Calculated properties

Within rev-vdW-DF2, copper peroxide (space group No. 63) (at 20 GPa) is found to have a b of 9.069 Å and a mass per unit volume of 6.355 g cm⁻³.
Within DFT-PBE, SrPbSn2O6 (space group No. 38) is found to have an electron effective mass m* of 0.52 mₑ.
Ni2Cu3Al3 (space group No. 12) was studied in PET-OMat-S (machine-learned potential), where its volume equals 12.6 Å3/atom.
Within DFT (LDA), TiTa2Nb2Ru5 (space group P4/mmm) is found to have a DOS within ~0.2 eV of E_F of 0.899 states/eV per atom.
Hf3Zn (space group No. 25) was studied in vdW-DF-cx, where its DOS within ~0.2 eV of E_F equals 0.895 states/eV per atom and its mean Fermi velocity ⟨v_F⟩ equals 2.175 10⁵ m/s.
Measurements on AgGaSeS (alloy, I-42d) find a band gap of 2.33 eV (nanostructure, UV-vis absorption edge extrapolation). Within DFT-PBE, AgGaSeS (space group No. 24) is found to have a calculated direct gap E_g,dir of 0.545 eV.
Br2Cl3F3 (space group No. 8) (-2.4% uniaxial strain along [010]) was studied in PBE+D3(BJ) (remark: doubtful), where its directional harmonic mean hole mass ⟨1/m_h*⟩⁻¹ equals 3.684 mₑ.
Experiment gives unstrained BaF2 (cubic fluorite, Fm-3m) a band gap of 11.0 eV. Within DFT (LDA), cubic barium fluoride (space group No. 225) (-3% biaxial strain in the (110) plane, other dimensions held) is found to have a calculated E_gap of 6.50 eV.
TiTaRuAl (space group No. 99) was studied in DFT-PBEsol (remark: without LO-TO splitting), where its maximum zone-center phonon frequency (no LO-TO splitting) equals 291 cm-1.
Within DFT-PBE, InGaAl3N5 (space group No. 160) (+2% biaxial strain in the (0001) plane, other dimensions held) is found to have a mean NN distance of 1.946 Å, a shortest bond length from N to its first coordination sphere of 1.883 Å and a d_max from N to its first coordination shell of 2.108 Å.
Measurements on SiO2 (P3221) find a volume of 12.56 Å³/atom (diffraction). Within DFT (LDA), alpha-quartz SiO2 (space group P3221) is found to have a volume of 12.3 Å3/atom.
Within SCAN, Ni4GeSi3 (space group P21) is found to have a DOS within ~0.4 eV of E_F of 0.280 states/eV per atom.
In the lab, unstrained CdTe (F-43m) shows a band gap of 1.5 eV (bulk). Within B3LYP, zinc-blende cadmium telluride (+1.2% biaxial strain in the (001) plane) is found to have a calculated direct gap E_g,dir of 1.444 eV.
Within DFT (LDA), PbSnZr2O6 (space group No. 123) is found to have a calculated direct gap E_g,dir of 1.974 eV.
Within PET-OMAD-S (machine-learned potential), GeSn3C4 (space group Pmm2) (remark: doubtful: it includes the strain energy of another functional's geometry) is found to have an E_f of 0.72 eV per atom.
Within PBE+D3(BJ), InGa3TeSe3 (space group No. 156) (+1% biaxial strain in the (0001) plane) is found to have a volume of 27.3 Å3/atom.
Within SevenNet-0 (machine-learned potential), Sc2LaAlO6 (space group R3) is found to have an E_f of -3.33 eV per atom.
Experiment gives HAlO2 (phase not stated) a density of 3.01 g/cm³. Within PBE+D3(BJ), HAlO2 (space group Pnnm) is found to have a mass per unit volume of 3.576 g cm⁻³, a mean NN distance of 1.386 Å, an a of 4.166 Å, a b of 4.703 Å, a c-axis length of 2.843 Å and a d_min(Al–any atom) of 1.917 Å.
Ti3Nb3C2N4 (space group No. 156) was studied in MACE-MPA-0 (machine-learned potential) (remark: without LO-TO splitting), where its maximum zone-center phonon frequency (no LO-TO splitting) equals 606 cm-1.
Within DFT-PBEsol, BiRuAl2S6 (space group No. 146) (at 5 GPa) is found to have a volume of 17.8 Å3/atom.
LiNbO3-type lithium tantalate (+0.75% uniaxial strain along [11-20]) was studied in DFT (r2SCAN), where its electron effective mass m* equals 1.09 mₑ.
Si2CGe (space group No. 156) was studied in DFT-PBEsol, where its E_f equals 0.33 eV per atom.
TiHf2Si6 (space group No. 21) was studied in PET-OMat-S (machine-learned potential), where its volume equals 15.6 Å3/atom.
Within DFT-PBE, BAlAsSb (space group No. 160) is found to have a directional harmonic mean hole mass ⟨1/m_h*⟩⁻¹ of 0.203 mₑ.